First-principles data

Cd₄Te₃Se in P4̄3m, No. 215 | MACE-MPA-0 (machine-learned potential) | volume: 35.0 Å^3/atom
PtSnS₂Se₂ in Pm, No. 6 | PBE+D3(BJ) | volume: 21.2 Å^3/atom
B2 CoFe | DFT-PBE | volume: 11.5 Å^3/atom; vs lab value: volume = 11.66 Å³/atom (diffraction)
WGe₂ in I4/mmm, No. 139 | DFT-PBE | volume: 15.6 Å^3/atom
GaIn₃As₂P₂ in Amm2, No. 38 | PBE+D3(BJ) | volume: 25.6 Å^3/atom
AlN in F-43m | DFT-PBEsol | volume: 10.5 Å^3/atom; vs lab value: AlN (P63mc): volume = 10.43 Å³/atom (diffraction)
V2NbB2C in P-3m1 | DFT (r2SCAN) | volume: 10.3 Å^3/atom
SnCs₄GeI₇Cl₅ in P1, No. 1 | DFT (r2SCAN) | volume: 40.5 Å^3/atom
AlScO₃ in C2/m, No. 12 | SevenNet-l3i5 (machine-learned potential) | volume: 10.7 Å^3/atom; vs lab value: AlScO3 (Pnma): volume = 9.30 Å³/atom (diffraction)
AgCu₃I₄ in P4̄3m, No. 215 | DFT-PBEsol | volume: 27.9 Å^3/atom
rock-salt ZrN in Fm-3m | DFT-PBEsol | volume: 11.8 Å^3/atom; vs lab value: volume = 11.99 Å³/atom (diffraction)
TaTiSi₂ in Immm, No. 71 | DFT-PBE | volume: 15.3 Å^3/atom
CuCaP in P6₃/mmc, No. 194 | DFT (r2SCAN) | volume: 18.4 Å^3/atom
GaIn₃N₄ in Pm, No. 6 | DFT-PBEsol | volume: 14.4 Å^3/atom
CrGe₂S₃ in Immm, No. 71 | DFT-PBEsol | volume: 17.7 Å^3/atom
In3AlSb2As2 in Pmm2 | AM05 | volume: 30.3 Å^3/atom